Cs3SnTe3 (C2/c): calculated and measured properties

### Volume
| source | value | notes |
|---|---|---|
| expt. | 45.48 Å³/atom | 223 K, diffraction |
| HSEsol | 45.72 Å³/atom | calculated |
| r2SCAN+rVV10 | 45.69 Å³/atom | calculated |